formula; space group; system; theory; remark; result; experiment
InGa3Se4; Cm; +2.25% uniaxial strain parallel to [100]; HSE06@PBE; -; computed min. direct gap 1.406 eV; -
In2TeS; Fmmm; biaxially strained by +0.5% in the (001) plane; DFT (r2SCAN); -; "longest Te–neighbour distance in the first coordination sphere 2.821 Å; strain along the (001) plane normal -0.349 %"; -
Sr2VNbO6; P4/mmm; -0.75% biaxial strain in the (001) plane; PET-OMat-S (machine-learned potential); -; "total energy per atom referenced to zero strain 1.556 meV atom⁻¹; mean in-plane stress σ∥ (positive = tensile) -2.546 GPa"; -
MoSiAs; P4/nmm; -; DFT-PBE; -; min. optical phonon freq. at Γ (imag. as negative) 122.8 cm⁻¹; -
zinc blende cadmium telluride; F-43m; +2.4% uniaxial strain parallel to [001]; B3LYP+D3(BJ); -; computed min. direct gap 1.827 eV; unstrained CdTe (F-43m): band gap = 1.47 eV (300 K)
TiPdTe4; P2/m; with the lattice vectors of TiFeTe4; DFT (LDA); -; density of states within about 0.4 eV of the Fermi energy 0.643 states/eV per atom; -
LuAlP2; P3m1; -; DFT-PBEsol; -; "c13 55.96 GPa; c33 106.2 GPa; c44 3.88 GPa; VRH Poisson's ratio 0.422"; -
RuPt; R-3m; biaxially strained by +0.5% in the (0001) plane; DFT-PBEsol; -; "density of states within about 0.2 eV of the Fermi energy 1.379 states/eV per atom; Fermi velocity averaged over the Fermi surface 4.460 10⁵ m/s; total energy per atom referenced to zero strain 1.227 meV atom⁻¹; mean in-plane stress σ∥ (positive = tensile) 3.150 GPa"; -
MgB; P63/mmc; -; DFT (r2SCAN); -; volume 13.2 Å3/atom; -
cubic lead zirconate; Pm-3m; -; RPBE; doubtful; mh* (harmonic average over directions) 1.711 m_e; -
zinc blende beryllium telluride; -; -; GW (G0W0 from PBE); -; computed min. direct gap 4.689 eV; smallest direct gap = 4.1 eV (zinc blende, 300 K, optical reflection)
rubidium hydride (RbH); P63/mmc; -; DFT-PBE; -; computed bandgap energy 3.26 eV; RbH (Fm-3m): band gap = 4.91 eV (powder, optical transmission)
Zr2GeSiO8; I-4; biaxially strained by -1% in the (100) plane; HSE06@PBE; -; computed min. direct gap 6.212 eV; -
Cd2ZnS2Se; P3m1; biaxially strained by +2.25% in the (0001) plane; Stillinger-Weber (force field); -; volume 24.8 Å3/atom; -
Pb3S2Te; I4/mmm; -; DFT (LDA); -; formation energy per atom -0.47 eV per atom; -
tellurium-I; -; -; DFT-PBE; -; volume 34.9 Å3/atom; volume = 33.94 Å³/atom (diffraction)